Calculated properties

Calculations on a free-standing 2D crystal of monoclinic germanium phosphide in C2/m, monoclinic (2-layer slab) with PBE+D3(BJ) yield a cleavage energy of 0.56 J m-2.
Calculations on N$_{O}$ (site 5 of 6) in monoclinic ordered Zr$_{0.5}$Ti$_{0.5}$SiO$_4$ in Pm, monoclinic (doped with 12.5% nitrogen) with PBE0 (remark: doubtful) yield a theoretical largest E$_g$ near the Fermi energy of 3.619 eV.
Calculations on a free-standing 2D crystal of Bi$_3$Sb$_3$Se$_8$S with PBE+D3(BJ) yield a VBM depth below vacuum of 5.61 eV.
Calculations on hexagonal AuCuSn$_2$ intermetallic in P$\bar{6}$m2, hexagonal with r2SCAN meta-GGA (remark: without LO-TO splitting) yield a maximum zone-center phonon frequency (no LO-TO splitting) of 224 cm^-1.
Calculations on a (001)-oriented slab of CuAuSn intermetallic (t ≈ 13 Å, outermost Sn atoms replaced with In) with DFT (PBE) (remark: doubtful) yield a density of electronic states g(E) within roughly 0.2 eV on either side of the Fermi level of 0.429 states/eV per atom.
Calculations on ullmannite-type PdSbTe(001) (t$_{film}$ = 13.3 Å) with DFT (PBE) yield a nearest-neighbor distance averaged over all atoms of 2.701 Å, a distance between the top and bottom atomic planes of the slab of 11.61 Å and a shortest interatomic contact of 2.655 Å.
Calculations on orthorhombic ruthenium ditelluride(010) (t$_{film}$ = 16.0 Å) with DFT (PBEsol) yield a nearest-neighbor distance averaged over all atoms of 2.582 Å, a distance between the top and bottom atomic planes of the slab of 14.52 Å and a shortest interatomic contact of 2.492 Å.
Calculations on monoclinic ordered Hf$_{0.5}$Ti$_{0.5}$N(010) in C2/m, monoclinic (t$_{film}$ = 9.3 Å) with DFT (PBEsol) yield a theoretical bandgap of 0.00 eV.
With SevenNet-0 (machine-learned potential), we obtain for trigonal magnesium manganese molybdenum nitride MgMnMo$_2$N$_4$ in P$\bar{3}$m1, trigonal a bulk modulus K of 252 GPa.
With DFT-LDA, we obtain for a free-standing 2D crystal of trigonal MoSeTe in P$\bar{3}$m1, trigonal (5-layer slab) (remark: doubtful) a conduction band minimum below the vacuum level of 4.03 eV.
Calculations on neutral V$_{F}$ (site 1 of 3) in orthorhombic indium(I) tetrafluoroborate in Pnma, orthorhombic (periodic cell with 24 atoms) with HSE06@PBE yield a theoretical largest E$_g$ near the Fermi energy of 2.253 eV, a theoretical gap between the highest occupied and lowest unoccupied levels of 1.618 eV, a M$_{tot}$ per cell of 1 Bohr magnetons and a largest atomic spin magnetic moment of 0.104 Bohr magnetons.
Calculations on FePtNi6 in P4/mmm with DFT (PBEsol) yield a cell parameter a of 3.551 Å and a unit-cell edge length c of 7.062 Å.
Calculations on tetragonal ordered Ge$_{0.5}$Si$_{0.5}$O$_2$ in I$\bar{4}$, tetragonal (with -2% equibiaxial strain applied parallel to (001)) with DFT (PBE) yield a theoretical largest E$_g$ near the Fermi energy of 4.821 eV and a theoretical gap between the highest occupied and lowest unoccupied levels of 4.821 eV.
Calculations on neutral V$_{Ta}$ (site 1 of 2) in monoclinic zirconium tantalum carbide ZrTa$_4$C$_5$ in C2/m, monoclinic (periodic cell with 30 atoms) with DFT (PBE) yield a density of electronic states g(E) within roughly 0.4 eV on either side of the Fermi level of 0.251 states/eV per atom.
Calculations on trigonal ordered Hg$_{0.5}$Zn$_{0.5}$Se$_{0.5}$Te$_{0.5}$(11$\bar{2}$0) in P3m1, trigonal (t$_{film}$ = 8.6 Å) with HSE06 hybrid DFT yield a VBM depth below vacuum of 5.94 eV.
With DFT (PBEsol), we obtain for the (110) surface of FeAl in Pm-3m (10.3 Å film) a theoretical bandgap of 0.00 eV. When bulk FeAl (Pm-3m) is measured, the band gap is 0 eV (metallic, no gap).
Calculations on neutral P$_{Al}$ (site 3 of 4) in triclinic Al$_4$In$_2$NP$_5$ in P1, triclinic (pure-element reservoirs, 24-atom supercell) with PET-OMat-S (machine-learned potential) yield a formation enthalpy of 2.32 eV.
Calculations on neutral V$_{Ga}$ in rhombohedral ordered Ga$_{0.5}$Al$_{1.5}$O$_3$ in R3, rhombohedral (pure-element reservoirs, 40-atom supercell) with DFT (PBEsol) yield a formation enthalpy of 9.07 eV.
Calculations on Al substituting for V in VN in P63/mmc (1 in 18) with DFT (PBEsol) yield a density of electronic states g(E) within roughly 0.4 eV on either side of the Fermi level of 0.547 states/eV per atom.
With r2SCAN meta-GGA, we obtain for hexagonal gallium(II) sulfide a theoretical lowest direct bandgap of 2.308 eV. Experimentally, it has a smallest direct gap of 3.05 eV (hexagonal).
With DFT (PBEsol), we obtain for neutral V$_{Hf}$ in hexagonal hafnium nitride in P6$_3$/mmc, hexagonal (supercell of 36 atoms, under hafnium-rich conditions) a formation enthalpy of 4.01 eV.
With DFT (PBE), we obtain for tetragonal ordered AlSb$_{0.5}$As$_{0.5}$ in P$\bar{4}$m2, tetragonal (remark: doubtful: the k-mesh, or the interpolation on it, may be too coarse) a static dielectric constant ε$_0$ of 13.2.
With DFT (PBEsol), we obtain for hexagonal ordered TiSi$_{0.5}$Ge$_{0.5}$ in P$\bar{6}$m2, hexagonal an average Fermi velocity of 3.191 10⁵ m/s, a G$_{VRH}$ of 44.85 GPa, a Young's modulus (Voigt–Reuss–Hill average) of 119.3 GPa, an elastic tensor component C$_{11}$ of 128.6 GPa, an elastic tensor component C$_{12}$ of 92.43 GPa and an elastic tensor component C$_{13}$ of 111.8 GPa.
With DFT (PBE), we obtain for the (100) surface of WMoSi4 in Cmmm (9.1 Å film) a density of electronic states g(E) within roughly 0.2 eV on either side of the Fermi level of 0.487 states/eV per atom.